{"formula": "chalcopyrite ZnSnP2", "sg": "I-42d", "xc": "HSE06+D3", "calculated smallest valence-to-conduction band separation at the same k-point [eV]": 1.91, "density [g/cm³]": 4.67, "energy relative to the most stable decomposition products [meV atom⁻¹]": -35, "experimental value": "band gap = 1.66 eV (298 K, direct), density = 4.52 g/cm³ (chalcopyrite, 298 K, X-ray)"}
{"formula": "orthorhombic HfNb2C2", "sg": "Immm, #71", "xc": "DFT (r2SCAN)", "V/N [Å³ per atom]": 14}
{"formula": "orthorhombic ScAlN2", "sg": "Pmc2_1, #26", "xc": "DFT (r2SCAN)", "compression modulus [GPa]": 159}
{"formula": "tetragonal Be2TeS", "sg": "I-42d, #122", "xc": "Boltzmann equation in r2SCAN", "wave-like tunneling fraction of the lattice thermal conductivity at 300 K from the Boltzmann transport equation with r2SCAN [%]": 0.47, "ratio of the largest to the smallest principal lattice thermal conductivity at 300 K calculated with r2SCAN": 1.12, "lowest directional κL at 300 K (r2SCAN) [W/mK]": 30.81, "mode-averaged phonon linewidth normalized by frequency at 300 K with the r2SCAN meta-GGA [%]": 0.4, "BTE-calculated mean phonon thermal conductivity κph at 300 K using the r²SCAN functional [W/mK]": 32.08}
{"formula": "monoclinic trisodium antimonate", "sg": "P2/c, #13", "xc": "full matrix elements in PBEsol, on HSE06's bands", "electron mobility μe (full matrix elements) [cm²/Vs]": 62}
{"formula": "Cu2SiSe3", "sg": "Cc", "case": "temperature: 300, mass of: Si, mass: 72.6", "xc": "Boltzmann equation in the hybrid HSE06, with Si's mass set to 72.6", "average lattice thermal conductivity at 300 K from the Boltzmann transport equation (HSE06, mass of one element changed) [W/mK]": 1.99, "κL along the highest-κL direction with one element's mass modified (BTE, HSE06, 300 K) [W/mK]": 2.33, "lattice thermal conductivity along the least conductive direction at 300 K (BTE, HSE06, atomic mass of one element changed) [W/mK]": 1.68, "HSE06 BTE anisotropy factor of κ_lat (max/min over directions) at T = 300 K with the mass of one atomic species changed": 1.39, "average isotopically pure lattice thermal conductivity at 300 K (BTE, HSE06, atomic mass of one element changed) [W/mK]": 2.00, "average fractional linewidth Γ/ω at T = 300 K from the HSE06 phonon BTE with a fictitious mass for one atomic species [%]": 5.43}
{"formula": "tetragonal Pd2Ge (0 0 1) surface", "sg": "I4/mmm, #139", "xc": "DFT (r2SCAN)", "specific surface energy [J/m2]": 1.2}
{"formula": "tetragonal GdZnSi3 (2 1 3) surface", "sg": "I4mm, #107", "xc": "r2SCAN+rVV10", "specific surface energy [J/m2]": 0.9}
{"formula": "orthorhombic ScFe6Al6", "sg": "Immm, #71", "xc": "DFT (r2SCAN)", "V/N [Å³ per atom]": 14}
{"formula": "triclinic Mg9V10O24", "sg": "P-1, #2", "xc": "Meep, on r2SCAN+U with the gap of HSE06", "wire-grid polarization extinction ratio (PER) at 365 nm [dB]": 4.1, "TM transmittance of the wire grid at 365 nm [%]": 83}
{"formula": "orthorhombic MnCoB3", "sg": "Cmcm, #63", "xc": "DFT (r2SCAN)", "largest local moment [Bohr magnetons]": 2.61, "saturation magnetization [T]": 0.00, "magnitude of the spin polarization at the Fermi level [%]": 0.00, "min(E_non-FM) − EFM [meV per magnetic atom]": -95}
{"formula": "orthorhombic V6Mo5Fe", "sg": "Immm, #71", "xc": "r2SCAN, for the best-conducting or the mean polarisation", "remark": "above a zero of ε1 at 2.73 eV that is too damped to count", "lowest plasmon resonance energy (max-conductivity or avg. polarization) [eV]": 11.16}
{"formula": "NpSb", "sg": "P4/mmm", "xc": "DFT (r2SCAN)", "width of the spectral range with hyperbolic behavior [eV]": 0.00, "C*ab": 1, "L* value": 74, "red–green coordinate a*": -1, "CIELAB yellow-blue coordinate b*": 0.0, "smallest eigenvalue of the plasma frequency tensor [eV]": 2.92}
{"formula": "rhombohedral CdZnSeS", "sg": "R3m, #160", "xc": "G0W0 with spin-orbit coupling", "calculated bandgap energy [eV]": 1.9, "experimental value": "Cd0.5Zn0.5S0.5Se0.5 (wurtzite, P63mc): band gap = 2.45 eV (film, 300 K, optical transmission)"}
{"formula": "Al2BP3O12", "sg": "P63/m", "case": "(0001) surface", "xc": "DFT (r2SCAN)", "specific surface energy [J/m2]": 0.9}
{"formula": "LaTiO2N", "sg": "I212121", "xc": "DFT (r2SCAN)", "ε_elec from r2SCAN": 7.71}
{"formula": "chalcopyrite zinc silicon diarsenide", "xc": "DFT (r2SCAN)", "density [g/cm³]": 4.71, "energy relative to the most stable decomposition products [meV atom⁻¹]": -107, "crystal binding energy relative to isolated atoms [eV atom⁻¹]": 3.24, "experimental value": "density = 4.7 g/cm³ (chalcopyrite)"}
{"formula": "fcc iridium", "sg": "Fm-3m, #225", "case": "spin-orbit: if heavy", "xc": "Ziman's formula (on r2SCAN's electron-phonon coupling, with PBEsol's spin-orbit correction)", "temperature coefficient of the phonon-limited resistivity at 300 K (r2SCAN, with any spin-orbit correction) [% per K]": 0.361}
{"formula": "tetragonal CaLa3Si8", "sg": "P-4m2, #115", "xc": "DFT (r2SCAN)", "density [g/cm³]": 4.36, "energy relative to the most stable decomposition products [meV atom⁻¹]": 3, "crystal binding energy relative to isolated atoms [eV atom⁻¹]": 4.90, "D(EF) [per eV per atom]": 0.38}
{"formula": "orthorhombic BaCu2Se2", "xc": "r2SCAN's bands fitted to HSE06's (with spin-orbit coupling)", "SOC-included HSE06 gap of the input bands [eV]": 1.69}
{"formula": "monoclinic Ca2HgSe3", "sg": "Cc, #9", "xc": "r2SCAN+rVV10", "ΔHf [eV atom⁻¹]": -1.4}
{"formula": "BaPd2S4", "sg": "P21/m", "xc": "DFT (r2SCAN)", "density [g/cm³]": 4.85, "energy relative to the most stable decomposition products [meV atom⁻¹]": 187, "crystal binding energy relative to isolated atoms [eV atom⁻¹]": 3.96}
{"formula": "tetragonal MgCd4S5", "sg": "I-4, #82", "xc": "Boltzmann equation in r2SCAN+rVV10", "wave-like tunneling fraction of the lattice thermal conductivity at 300 K from the Boltzmann transport equation with r2SCAN [%]": 1.44, "κL anisotropy (max/min) at 300 K from the r²SCAN phonon BTE": 1.27, "lowest directional κL at 300 K (r2SCAN, phonon BTE) [W/mK]": 5.74, "mean fractional phonon linewidth at T = 300 K from r²SCAN Boltzmann transport calculations [%]": 1.20, "average lattice thermal conductivity at 300 K (r2SCAN+rVV10) [W/mK]": 6.8}
{"formula": "tetragonal cupric chromite", "sg": "I4_1/amd, #141", "xc": "Meep, on r2SCAN+U with the gap of HSE06", "polarization extinction ratio (PER) of the wire grid at 248 nm [dB]": 4.7, "TM transmittance of the wire-grid polarizer at 248 nm [%]": 84}